Within PET-OMat-S (machine-learned potential), a V_{Zr}^0 center in reidite (zirconium silicate) (space group I41/a) (24-atom cell, from the pure elements) is found to have a formation energy of 16.29 eV. WTiO4 (space group Cmmm) was studied in PET-OMAD-S (machine-learned potential), where its volume equals 10.7 Å³ per atom. Ni substituting for Si (next to 4 Pd and 4 Pt) in Pt2Pd2GeSi (space group Cm) (1 in 6) was studied in DFT (PBEsol), where its density of states within about 0.4 eV of the Fermi level equals 0.396 states/eV per atom. Within MACE-MPA-0 (machine-learned potential), germanium-II is found to have a volume of 19.6 Å³ per atom. Experimentally, Ge (Fd-3m) has a volume of 22.64 Å³/atom (298 K, diffraction).